Formula; Space group; Case; experimental value; Method; Remark; Volume [Å³ per atom]
Heusler SnPd2Lu; -; -; volume 18.34 Å³/atom (diffraction); GGA-PBEsol; -; 18.2
Sn2GeSi; P-4m2; -; -; PET-MAD-S 1.6 (machine-learned potential); -; 28.2
AuK2P; #63; -; volume 27.90 Å³/atom (diffraction); PET-OMAD-S (machine-learned potential); -; 27.2
zinc blende SiGe; -; -0.8% biaxial strain in the (001) plane; -; GGA-PBE; -; 21.9
sphalerite (zinc sulphide); -; -; volume 19.84 Å³/atom (diffraction); r²SCAN; -; 19.6
SrMg2N2; P-3m1; -; -; GGA-PBEsol; -; 14.3
hexagonal lanthanum oxysulfide; -; +4.5% biaxial strain in the (0001) plane; unstrained La2O2S (P-3m1): volume 19.70 Å³/atom (diffraction); r²SCAN; -; 20.8
β-silicon carbide; -; +1.5% uniaxial strain along [111]; unstrained SiC (F-43m): volume 10.35 Å³/atom (diffraction); DFT-LDA; -; 10.3
AlB2-type ZrB2; P6/mmm; -; volume 10.18 Å³/atom (diffraction); PET-OMat-S (machine-learned potential); -; 10.3
LaLiSi; P63/mmc; -; -; GGA-PBEsol; -; 22.4
Li2CN2; I4/mmm; +2% uniaxial strain along [001]; unstrained Li2CN2 (I4/mmm): volume 11.78 Å³/atom (diffraction); r²SCAN; -; 11.6
In2NSb; #115; -; -; MACE-MPA-0 (machine-learned potential); doubtful: it relaxed to a cell whose proportions differ from the given one's by over 8%; 24.2
AlB2-type niobium diboride; #191; -; -; GGA-PBE; -; 9.3
CuAu-ordered AlGaN2; -; -; -; PET-OMat-S (machine-learned potential); -; 11.2
zinc-blende CdS; F-43m; +2.25% biaxial strain in the (110) plane; unstrained CdS (F-43m): volume 24.81 Å³/atom (diffraction); MACE-MPA-0 (machine-learned potential); -; 26.9
B2 AuMg; -; -0.8% uniaxial strain along [001]; unstrained AuMg (Pm-3m): volume 17.31 Å³/atom (diffraction); EAM (force field); -; 19.1
rock-salt HfN; Fm-3m; at 20 GPa; HfN (Fm-3m) at ambient pressure: volume 11.53 Å³/atom (diffraction); GGA-PBEsol; -; 10.7
WMoC; R3m; -; -; GGA-PBE; -; 12.5
RuLu; #221; -; volume 18.45 Å³/atom (diffraction); DFT-LDA; -; 17.2
Nb; Im-3m; at 10 GPa; Nb (Im-3m) at ambient pressure: volume 18.07 Å³/atom (diffraction); GFN1-xTB (tight binding); -; 17.6
NbVN2; #187; -; -; AM05; -; 9.5
CuAu-ordered GaInP2; -; -; -; GFN1-xTB (tight binding); -; 24.1
zinc blende beryllium selenide; #216; -; -; rSCAN; -; 17.1
BN (boron nitride); #216; -1.5% biaxial strain in the (001) plane; unstrained BN (F-43m): volume 5.91 Å³/atom (diffraction); PET-OMat-S+D3(BJ) (machine-learned potential); -; 5.7